PBE predicts that Ni6FeMn (P4/mmm) (biaxial ε_∥ = +0.8%, (001) plane) has a cell parameter a of 5.068 angstrom, a c-axis lattice parameter of 3.529 angstrom, a calculated density of 8.480 g cm⁻³, an avg. NN distance r_NN of 2.507 angstrom, a distance from iron to the closest atom in its first coordination shell of 2.500 angstrom and a longest Fe bond length in the first coordination shell of 2.534 angstrom.

PBEsol gives Au2Ge (Fd-3m) a cell parameter a of 7.706 angstrom, a calculated density of 13.54 g cm⁻³ and an avg. NN distance r_NN of 2.881 angstrom.

PBE gives DyMn6Al6 (Immm) a cell parameter a of 5.115 angstrom, a lattice constant b of 8.517 angstrom and a c-axis lattice parameter of 8.684 angstrom.

PBEsol gives Ti3TaSi3Ge (Pmm2) a cell parameter a of 3.576 angstrom, a lattice constant b of 4.429 angstrom, a c-axis lattice parameter of 7.517 angstrom, a calculated density of 6.714 g cm⁻³ and an avg. NN distance r_NN of 2.577 angstrom.

PBEsol gives WSiO4 (F-43m) (external pressure of 1.5 GPa) a cell parameter a of 8.077 angstrom, a calculated density of 3.478 g cm⁻³ and an avg. NN distance r_NN of 1.666 angstrom.

PBEsol gives Cu2CsI3 (Cmcm) a cell parameter a of 10.06 angstrom, a lattice constant b of 13.08 angstrom, a c-axis lattice parameter of 6.095 angstrom, a calculated density of 5.304 g cm⁻³ and an avg. NN distance r_NN of 2.816 angstrom. Experimentally, Cu2CsI3 (Cmcm) has a = 10.548, b = 13.172, c = 6.097 Å (diffraction, on the paper's own axes) and a density of 5.01 g/cm³ (single crystal).

PBEsol predicts that NaPbAs (P4/nmm) (remark: doubtful) has a cell parameter a of 4.976 angstrom and a c-axis lattice parameter of 7.180 angstrom.

PBE predicts that Sn2PbBaO6 (Pmm2) (external pressure of 4 GPa) has a cell parameter a of 4.134 angstrom, a lattice constant b of 8.246 angstrom, a c-axis lattice parameter of 4.134 angstrom, a calculated density of 7.989 g cm⁻³, an avg. NN distance r_NN of 2.190 angstrom and a distance from tin to the closest atom in its first coordination shell of 2.040 angstrom.

PBE+U predicts that Ni2SrB2O7 (C2) has a cell parameter a of 8.657 angstrom, a lattice constant b of 4.999 angstrom, a c-axis lattice parameter of 8.752 angstrom and an interaxial angle β in the conventional cell of 109.1 °.

PBE gives rhombohedral antimony (+1.5% [0001] uniaxial strain) a cell parameter a of 4.366 angstrom, a c-axis lattice parameter of 11.66 angstrom, a calculated density of 6.302 g cm⁻³, an avg. NN distance r_NN of 2.951 angstrom, a distance from antimony to the closest atom in its first coordination shell of 2.951 angstrom and a longest Sb bond length in the first coordination shell of 2.951 angstrom. Experiment gives unstrained Sb (R-3m) a = 4.31, c = 11.279 Å (powder, 298 K). Experiment gives unstrained Sb (grey, R-3m) a density of 6.69 g/cm³.

PBE gives ordered Cd0.625Hg0.125Zn0.25Se (P3m1) (+2% [0001] uniaxial strain) a cell parameter a of 4.277 angstrom, a c-axis lattice parameter of 28.90 angstrom, a calculated density of 5.532 g cm⁻³, an avg. NN distance r_NN of 2.627 angstrom, a distance from cadmium to the closest atom in its first coordination shell of 2.668 angstrom and a longest Cd bond length in the first coordination shell of 2.707 angstrom.

PBEsol predicts that Ge2SiN4 (P2_1/m) (biaxial ε_∥ = -0.75%, (001) plane) has a cell parameter a of 7.819 angstrom, a lattice constant b of 2.999 angstrom, a c-axis lattice parameter of 7.930 angstrom, a calculated density of 4.694 g cm⁻³, an avg. NN distance r_NN of 1.773 angstrom and a distance from nitrogen to the closest atom in its first coordination shell of 1.730 angstrom.

PBE predicts that β-lithium phosphate (biaxial ε_∥ = +0.75%, (100) plane) has a cell parameter a of 6.115 angstrom, a lattice constant b of 5.314 angstrom, a c-axis lattice parameter of 4.935 angstrom, a calculated density of 2.398 g cm⁻³, an avg. NN distance r_NN of 1.707 angstrom and a distance from phosphorus to the closest atom in its first coordination shell of 1.559 angstrom. As measured, Li3PO4 (Pmn21) has a = 6.115, b = 5.239, c = 4.855 Å (diffraction, on the paper's own axes). As measured, unstrained Li3PO4 (lithiophosphate, Pmn21) has a density of 2.46 g/cm³ (measured specific gravity).

PBE predicts that PbSnSeTe (P4/mmm) has a cell parameter a of 4.480 angstrom, a c-axis lattice parameter of 6.303 angstrom, a calculated density of 6.989 g cm⁻³ and an avg. NN distance r_NN of 3.151 angstrom.

PBEsol gives antiperovskite Sc3BPb a cell parameter a of 4.626 angstrom, a calculated density of 5.920 g cm⁻³ and an avg. NN distance r_NN of 2.504 angstrom. In the lab, it shows a = 4.622 Å (diffraction).

r2SCAN predicts that HfZr2MoC2N2 (Cm) has a cell parameter a of 12.47 angstrom, a lattice constant b of 3.191 angstrom, a c-axis lattice parameter of 5.542 angstrom, a calculated density of 8.543 g cm⁻³, an avg. NN distance r_NN of 2.242 angstrom and an interaxial angle β in the conventional cell of 116.2 °.